DFT results

Rb2AuBi (Cmcm), Ba substituting for Rb, 1 in 16 by r2SCAN -> calculated widest gap near the Fermi level 1.067 eV, calculated gap between filled and empty levels 0.000 eV
spinel ZnGa2O4 (Fd-3m) by MS-B86bl -> calculated widest gap near the Fermi level 2.850 eV, calculated gap between filled and empty levels 2.850 eV
ordered InP$_{0.5}$As$_{0.5}$ (P3m1), V$_{As}$[0] defect (site 1 of 4), calculated in a cell of 48 atoms by HSE06 (remark: doubtful) -> calculated widest gap near the Fermi level 0.270 eV, net spin moment of the cell 1 μB
chalcopyrite CuGaS$_{2}$ (I$\bar{4}$2d) by ωB97X -> calculated widest gap near the Fermi level 6.848 eV, calculated gap between filled and empty levels 6.848 eV; vs lab value: band gap = 2.47 eV (295 K, E0(A) transition)
BaIn$_{2}$S$_{2}$Se$_{2}$ (Cccm), P$_{S}$ defect, on 1 of 8 sublattice sites by r²SCAN+D3(BJ)-ATM (remark: doubtful) -> calculated widest gap near the Fermi level 1.456 eV
cubic ZrV$_{2}$O$_{7}$ (Pa$\bar{3}$), Pt$_{Zr}$ defect, on 1 of 4 sublattice sites by PBEsol -> calculated widest gap near the Fermi level 1.676 eV, calculated gap between filled and empty levels 1.676 eV; vs lab value: undoped ZrV2O7 (Pa-3): optical gap = 2.05 eV (ceramic, 298 K, UV-vis absorption)
RbNa5As2 (Immm) by HSE06 -> calculated widest gap near the Fermi level 0.382 eV, calculated gap between filled and empty levels 0.382 eV
rhombohedral double perovskite Ba$_{2}$BiTaO$_{6}$, Nb$_{Ba}$ defect, on 1 of 6 sublattice sites by PBEsol -> calculated widest gap near the Fermi level 0.969 eV, calculated gap between filled and empty levels 0.000 eV; vs lab value: Ba2BiTaO6 (R-3): band gap = 3.2 eV (film, 40 nm, optical absorption)
Mg$_{2}$SnGeN$_{4}$ (Pc) by HSE06@PBE -> calculated widest gap near the Fermi level 3.006 eV, calculated gap between filled and empty levels 3.006 eV
Cd$_{3}$HgZn$_{4}$S$_{8}$ (Pm) by HISS -> calculated widest gap near the Fermi level 2.502 eV, calculated gap between filled and empty levels 2.502 eV
V$_{2}$MnBr$_{6}$ (C2/m), Vac$_{Br}$[0] defect (next to 3 V), calculated in a cell of 27 atoms by HSEsol (remark: not the ground state) -> calculated widest gap near the Fermi level 2.139 eV, calculated gap between filled and empty levels 2.139 eV, net spin moment of the cell 34 μB, largest spin moment on one atom 4.665 μB
KNaEuNbO5 (P4/nmm) by PBE0 (remark: doubtful) -> calculated widest gap near the Fermi level 4.384 eV
Fr$_{3}$FeF$_{6}$ (Fm$\bar{3}$m) by HSE06 -> calculated widest gap near the Fermi level 5.109 eV, calculated gap between filled and empty levels 5.109 eV, largest spin moment on one atom 4.271 μB
MnGa2S2Se2 (P1), Sn substituting for Ga (site 2 of 2), 1 in 10 by r²SCAN+rVV10 -> calculated widest gap near the Fermi level 0.851 eV, calculated gap between filled and empty levels 0.510 eV
Cd$_{3}$SeTe$_{2}$ (P$\bar{4}$m2), Bi$_{Te}$ defect (site 2 of 3), on 1 of 8 sublattice sites by mBEEF -> calculated widest gap near the Fermi level 0.534 eV, calculated gap between filled and empty levels 0.000 eV
SrTeO$_{4}$ (C2/c), V$_{O}$[0] defect (next to 1 Te), calculated in a cell of 24 atoms by HSE06 (remark: doubtful: two programs disagree under PBEsol) -> calculated widest gap near the Fermi level 3.634 eV
BaMgS$_{2}$O$_{8}$ (R$\bar{3}$), V$_{Ba}$[0] defect, calculated in a cell of 48 atoms by DD-PBE0 -> calculated widest gap near the Fermi level 8.365 eV, net spin moment of the cell 2 μB, largest spin moment on one atom 0.143 μB
Y2MnZrS6 (R3), neutral S interstitial, 30-atom cell by DD-r²SCANH -> calculated widest gap near the Fermi level 2.337 eV, calculated gap between filled and empty levels 2.337 eV, net spin moment of the cell 15 μB, largest spin moment on one atom 4.489 μB
GaAl$_{4}$P$_{2}$As$_{3}$ (R3m) by HSE06 -> calculated widest gap near the Fermi level 1.886 eV, calculated gap between filled and empty levels 1.886 eV
Sc4InAl2N7 (Cm) by vdW-DF -> calculated widest gap near the Fermi level 1.038 eV, calculated gap between filled and empty levels 1.038 eV
demicheleite-(Cl) (BiSCl) (Pnma) by DD-r²SCANH -> calculated widest gap near the Fermi level 2.837 eV, calculated gap between filled and empty levels 2.837 eV; vs lab value: band gap = 1.9 eV (powder)
Cs$_{2}$CdNiF$_{6}$ (Fm$\bar{3}$m) by evGW@r²SCAN (remark: not the ground state) -> calculated widest gap near the Fermi level 7.128 eV, calculated gap between filled and empty levels 7.128 eV
CdZn$_{2}$SSe$_{2}$ (I$\bar{4}$m2), P$_{Se}$ defect, on 1 of 10 sublattice sites by PBEsol -> calculated widest gap near the Fermi level 0.833 eV, calculated gap between filled and empty levels 0.000 eV
KScSe$_{2}$ (R$\bar{3}$m), H$_{i}$[0] defect, calculated in a cell of 28 atoms by optB88-vdW -> calculated widest gap near the Fermi level 1.429 eV, calculated gap between filled and empty levels 0.000 eV
Sc$_{2}$In$_{3}$GaN$_{6}$ (P3m1) by DD-RSH-CAM -> calculated widest gap near the Fermi level 2.429 eV, calculated gap between filled and empty levels 2.429 eV
ilmenite-type ZnGeO3 (R-3), Cr substituting for Zn, 1 in 8 by HSE06 (remark: doubtful) -> calculated widest gap near the Fermi level 1.877 eV
K2SnSe3 (P-1), neutral Sn vacancy, 36-atom cell by HSE06 -> calculated widest gap near the Fermi level 2.172 eV, calculated gap between filled and empty levels 2.172 eV
InBiO$_{4}$ (P2/c), Ga$_{In}$ defect, on 1 of 4 sublattice sites by M06-2X (remark: doubtful) -> calculated widest gap near the Fermi level 4.274 eV
SrCrF4 (I4/mcm), neutral Sr interstitial, 24-atom cell by RS-DDH -> calculated widest gap near the Fermi level 3.631 eV, calculated gap between filled and empty levels 3.631 eV, net spin moment of the cell 18 μB, largest spin moment on one atom 4.488 μB
NaLaOsH$_{6}$ (F$\bar{4}$3m) by PBE0 -> calculated widest gap near the Fermi level 4.471 eV, calculated gap between filled and empty levels 4.471 eV
CuSiO$_{3}$ (Pmma), Mg$_{Si}$ defect, dopant: Mg, 25% by HSE06 (remark: not the ground state) -> calculated widest gap near the Fermi level 1.622 eV, calculated gap between filled and empty levels 0.461 eV, net spin moment of the cell 2 μB, largest spin moment on one atom 0.538 μB; vs lab value: undoped CuSiO3 (dehydrated dioptase, R-3): band gap = 3.52 eV (powder, 300 K, UV-VIS reflectance)
ScIn$_{6}$GaN$_{8}$ (Pm), V$_{In}$[0] defect (site 5 of 6), calculated in a cell of 32 atoms by r2SCAN -> calculated widest gap near the Fermi level 0.439 eV, calculated gap between filled and empty levels 0.439 eV